DFT results

Crystal & Space group & Case & Theory & Remark & Calculated bandgap energy [eV] & experiment \\
\hline
3R-AgAlO$_2$ & - & (10$\bar{1}$0) in-plane biaxial strain of +0.75% & evGW0@PBEsol & - & 2.6 & unstrained AgAlO2 (R-3m): optical gap = 3.6 eV (powder, diffuse reflectance) \\
Sn$_5$SiP$_6$ & Cm & - & TASK & doubtful: the gap is so narrow that the bands may be crossed or inverted & 0.1 & - \\
ScSb2InO6 & R3 & - & DFT (PBEsol) & - & 3.2 & - \\
K$_2$BeGeCl$_6$ & R3 & - & HSE06 hybrid DFT & - & 5.4 & - \\
RbCl$_2$ & I4/mmm & - & GW (G₀W₀@r2SCAN) & - & 6.1 & - \\
MgCdGe$_2$As$_4$ & I$\bar{4}$ & under uniaxial strain of +2% in the [100] direction & HSE06 hybrid DFT & - & 1.0 & - \\
MgHg$_2$Zn$_3$S$_6$ & Cm & - & r2SCAN50 & - & 4.7 & - \\
Y2NiAuC & P4/mmm & on the lattice of Y2NiCuC & HSE06 hybrid DFT & - & 0.0 & - \\